Sr2MnAlO5 in Ima2
functional: DFT-HSE06
calculated band gap: 2.87 eV

Pd5AuAs2 in Immm, no. 71
functional: DFT-r2SCAN
density of states at the Fermi level: 0.41 per eV per atom

Cs2RaAm2O7 in I4/mmm, no. 139
functional: r²SCAN shifted to the HSE06 gap
E_onset (direct absorption, α = 1/μm): 2.80 eV
calculated optical absorption onset relative to E_g: 0.04 eV
E_onset (direct absorption, α = 10/μm): 3.78 eV
linear absorption coefficient (direct transitions, 589 nm): 0.00 per μm
η_max of an ideal 0.5 μm thick solar cell (direct transitions only): 6.6 %

Ti4Fe2O in Fd-3m, no. 227
functional: DFT-r2SCAN
volume per atom: 12.9 Å^3/atom
measured: volume 12.82 Å³/atom (diffraction)

PdCu4Au3 in Pmma, no. 51
functional: DFT-r2SCAN
Drude plasma frequency: 6.81 eV
root-mean-square Fermi velocity: 9.85 ×10⁵ m/s
resistivity–mean free path product (ρλ): 10.7 ×10⁻¹⁶ Ω m²
plasma frequency along the direction where it is lowest: 6.06 eV
largest intraband plasma frequency: 7.19 eV
resistivity scaling figure of merit ρλ for the best axis: 9.68 ×10⁻¹⁶ Ω m²

Ba2RhCuZn6 in Fm-3m, no. 225
functional: DFT-r2SCAN
imaginary part of the interband dielectric function at 0.5 eV: 37
imaginary part of the interband dielectric function at 0.75 eV: 43
imaginary part of the interband dielectric function at 1 eV: 14
imaginary part of the interband dielectric function at 1.25 eV: 9.2
imaginary part of the interband dielectric function at 1.5 eV: 12
imaginary part of the interband dielectric function at 2 eV: 15

Hf2Rh3Pt3 in Pmmm, no. 47
functional: DFT-r2SCAN
modulus of rigidity: 130 GPa
Young's modulus E: 332 GPa
Poisson's ratio σ: 0.28
mass density: 16.8 g/cm³
bulk modulus B: 249 GPa
universal anisotropy index A^U: 0.26

YMg14Ti in Pm, no. 6
functional: DFT-r2SCAN
d ln M/d ln V: 0.77
bulk modulus B: 40.3 GPa

CsOsOBr4 in C2/m, no. 12
functional: r²SCAN+rVV10
volume per atom: 27.4 Å^3/atom

Hf(O2)(SO4) in Pnma, no. 62
functional: DFT-r2SCAN
number of 5d electrons per hafnium atom in filled states: 1.6
band center ε_5d − E_VBM of occupied Hf states: -5.51 eV
number of 3p electrons per sulfur atom in filled states: 1.2
band center ε_3p − E_VBM of occupied S states: -8.01 eV
number of 2p electrons per oxygen atom in filled states: 4.7
band center ε_2p − E_VBM of occupied O states: -4.41 eV

K3Lu(PO4)2 in P21/m
functional: DFT-r2SCAN
mean Bader effective charge Q_B of K: 0.87 e
mean Bader effective charge Q_B of Lu: 2.30 e
mean Bader effective charge Q_B of P: 3.86 e
mean Bader effective charge Q_B of O: -1.58 e

Ce2(CN2)3 in C2/m, no. 12
functional: DFT-r2SCAN
distance between the nearest carbon and nitrogen atoms: 1.21 Å
distance between the nearest cerium and nitrogen atoms: 2.47 Å

Zr6Co2Ru in Immm, no. 71
functional: DFT-r2SCAN
d_NN(Co–Co): 2.41 Å
distance between the nearest zirconium and cobalt atoms: 2.45 Å
distance between the nearest zirconium and ruthenium atoms: 2.70 Å

UMoB4 in Pbam, no. 55
functional: DFT-r2SCAN
mean Bader effective charge Q_B of U: 1.63 e
mean Bader effective charge Q_B of Mo: 0.72 e
mean Bader effective charge Q_B of B: -0.59 e

CsTlIBr in R3m, no. 160
functional: r²SCAN+rVV10
VB1–VB2 splitting: 0.48 eV

Cs3KCd2Sn2 in Pm, no. 6
functional: DFT-r2SCAN
heat of formation: -0.29 eV per atom

C8H12CuN6O6 in P-1, no. 2
functional: r²SCAN+rVV10
distance between the nearest copper and nitrogen atoms: 1.95 Å

SrAg5Ge2 in Immm
functional: DFT-r2SCAN
resistivity × MFP, worst axis: 19.4 ×10⁻¹⁶ Ω m²

FeNiCu in Imm2, no. 44
functional: DFT-r2SCAN
reflectance at 450 nm: 61 %
reflectance at 550 nm: 61 %
reflectance at 633 nm: 60 %
reflectance at 650 nm: 60 %

LaPtSb in P6_3/mmc, no. 194
functional: r²SCAN+rVV10
partial DOS of La 5d states at E_F per eV and La atom: 0.47
partial DOS of La 4f states at E_F per eV and La atom: 0.036
partial DOS of Pt 5d states at E_F per eV and Pt atom: 0.054
partial DOS of Sb 5s states at E_F per eV and Sb atom: 0.005
partial DOS of Sb 5p states at E_F per eV and Sb atom: 0.082

Mg12IrIn6 in R-3, no. 148
functional: DFT-r2SCAN
width of the hyperbolic frequency range: 0.00 eV
interband ε_2 averaged over 800–2500 nm: 84

ScTaP in Pnma, no. 62
functional: DFT-r2SCAN
11 component of the elastic stiffness tensor in Voigt notation: 284 GPa
12 component of the elastic stiffness tensor in Voigt notation: 105 GPa
13 component of the elastic stiffness tensor in Voigt notation: 79.4 GPa
22 component of the elastic stiffness tensor in Voigt notation: 267 GPa
23 component of the elastic stiffness tensor in Voigt notation: 97.1 GPa
33 component of the elastic stiffness tensor in Voigt notation: 304 GPa

LaPt4In4 in P6_3/mmc, no. 194
functional: DFT-r2SCAN
mean Bader effective charge Q_B of La: 1.64 e
mean Bader effective charge Q_B of Pt: -1.11 e
mean Bader effective charge Q_B of In: 0.70 e

MgZn2O3 in Immm
functional: DFT-r2SCAN
V_zz(Mg): -0.168 ×10²¹ V/m²
Mg-site field-gradient asymmetry parameter: 0.27
magnitude of e²qQ/h at the Mg site: 0.809 MHz
maximum magnesium nuclear quadrupole resonance (NQR) frequency: 0.239 MHz
V_zz(Zn): 0.21 ×10²¹ V/m²
Zn-site field-gradient asymmetry parameter: 0.72

Sr4GeSe5 in I4
functional: r²SCAN+rVV10
modulus of rigidity: 22.8 GPa
Young's modulus E: 58.5 GPa
Poisson's ratio σ: 0.28
mass density: 4.64 g/cm³
bulk modulus B: 45.1 GPa
universal anisotropy index A^U: 2.2

Ta2Nb5Al in I4/mmm
functional: DFT-r2SCAN
Fermi-level DOS including spin-orbit effects: 1.18 per eV per atom
spin-orbit-corrected cohesive energy E_coh: 6.36 eV per atom

Ni2(SeO3)(SeO4) in Cm
functional: DFT-HSE06
calculated smallest valence-to-conduction band separation at the same k-point: 4.97 eV

GdRuGe in Pnma
functional: DFT-r2SCAN
modulus of rigidity: 52.5 GPa
Young's modulus E: 138 GPa
Poisson's ratio σ: 0.32
mass density: 9.67 g/cm³
bulk modulus B: 126 GPa
universal anisotropy index A^U: 0.28

Y6GeAs3S2 in C2/m, no. 12
functional: DFT-r2SCAN
V_zz(Ge): -0.81 ×10²¹ V/m²
Ge-site field-gradient asymmetry parameter: 0.26
magnitude of e²qQ/h at the Ge site: 3.84 MHz
maximum germanium nuclear quadrupole resonance (NQR) frequency: 0.636 MHz
V_zz(S): 0.83 ×10²¹ V/m²
S-site field-gradient asymmetry parameter: 0.79

struvite-type KMgAsO4·6H2O
functional: r²SCAN+rVV10
volume per atom: 9.6 Å^3/atom

InHf4Te8 in R-3m, no. 166
functional: r²SCAN+rVV10
imaginary part of the interband dielectric function at 3 eV: 5.6
imaginary part of the interband dielectric function at 5 eV: 10

NH4OCN in P4/nmm, no. 129
functional: r²SCAN+rVV10
volume per atom: 8.6 Å^3/atom